ilmenite NaSbO3, (10-11)-oriented surface, 18.0 Å film | r2SCAN | ionization potential (IP) 6.64 eV
SiSn in R-3m, (11-20) surface, 6.4 Å film, hydrogen-capped | PBE | ionization potential (IP) 4.82 eV
GaAlN2 in P3m1, (11-20)-oriented surface, 7.9 Å film | revPBE | ionization potential (IP) 5.50 eV
SnSSe in P21/m, freestanding sheet, 2 layers | PBE+D3(BJ) | ionization potential (IP) 6.05 eV
Hg2MgSeTe2 in I-4m2, (100)-oriented surface, 4.6 Å film | LDA | ionization potential (IP) 5.64 eV
SnSi2Ge3 in Imm2, (010)-oriented surface, 6.0 Å film, hydrogen-capped | HSE06@PBE | ionization potential (IP) 4.55 eV
WTe2 in R3m, sheet, 3 layers | rVV10 (remark: doubtful) | ionization potential (IP) 4.84 eV
Si2CGe in P3m1, (11-20)-oriented surface, 6.9 Å film | PBE | ionization potential (IP) 4.40 eV
NaBiS2 in R-3m, (11-20) surface, 6.0 Å film | HSE06@PBE | ionization potential (IP) 4.84 eV
MoSSe in Pnma, freestanding sheet, 2 layers | HSE06@PBE | ionization potential (IP) 5.41 eV
SnGeSb4Te8, freestanding sheet | PBEsol (remark: doubtful) | ionization potential (IP) 4.47 eV
As2S3, freestanding sheet | PBE | ionization potential (IP) 6.00 eV
Ge2SiH, freestanding sheet, with F for the outermost H | WC | ionization potential (IP) 6.81 eV
InSe in R3m, freestanding sheet, 1 layer | PBEsol+D3(BJ) | ionization potential (IP) 5.83 eV
3R-MoS2, freestanding sheet, 1 layer | LDA | ionization potential (IP) 6.15 eV; vs measured: MoS2 (2H monolayer, P63/mmc): ionisation energy 6.02 eV (monolayer, UPS)
GeSi5 in Imm2, (100)-oriented surface, 3.9 Å film, hydrogen-capped | PBEsol | ionization potential (IP) 5.00 eV